ordered NiSn<sub>0.25</sub>Ge<sub>0.75</sub> [Pmn2<sub>1</sub>], pH: 7 | a Pourbaix diagram (r2SCAN, with tabulated energies of ions and oxides) | ΔG<sub>pbx</sub> (pH 7, 1.23 V) 3.72 eV atom⁻¹ | fraction of non-O, non-H atoms dissolved or released as gas at pH 7 and 1.23 V 88 % | volume ratio of oxygen-containing solid products to the parent phase at pH 7 and 1.23 V 0.3
Na<sub>5</sub>O(OH)<sub>3</sub> [Cm], pH: 7 | a Pourbaix diagram (r2SCAN, with tabulated energies of ions and oxides) | ΔG<sub>pbx</sub> (pH 7, 1.23 V) 0.66 eV atom⁻¹ | fraction of non-O, non-H atoms dissolved or released as gas at pH 7 and 1.23 V 100 % | volume ratio of oxygen-containing solid products to the parent phase at pH 7 and 1.23 V 0.0
kieserite-type MgSeO<sub>4</sub>·H<sub>2</sub>O [C2/c], pH: 7 | a Pourbaix diagram (r2SCAN, with tabulated energies of ions and oxides) | ΔG<sub>pbx</sub> (pH 7, 1.23 V) 0.09 eV atom⁻¹ | fraction of non-O, non-H atoms dissolved or released as gas at pH 7 and 1.23 V 100 % | volume ratio of oxygen-containing solid products to the parent phase at pH 7 and 1.23 V 0.0